First-principles data

* GaAlO3 (Pna21): r²SCAN calculated band gap 4.1 eV [observed: GaAlO3 (alloy, R-3c): band gap = 6.45 eV (film, XPS energy-loss onset)]
* LuCBr (C2/m): r2SCAN+rVV10 density 7.38 g/cm³, energy above competing phases 62 meV/atom, cohesive energy 5.83 eV/atom, states at Fermi level 0.21 per eV per atom
* tetragonal SnP: r²SCAN magnetic moment 0.0 μB/atom
* GaSb–AlSb alloy (12% AlSb) doped with Zn to 10^19.8 cm⁻³ and grown at 550 °C at anion share 0: r2SCAN log10 of the holes per cm³ 19.81, acceptor level 0.0134 eV, log10 of the solubility per cm³ 20.22, supersaturation -0.192 eV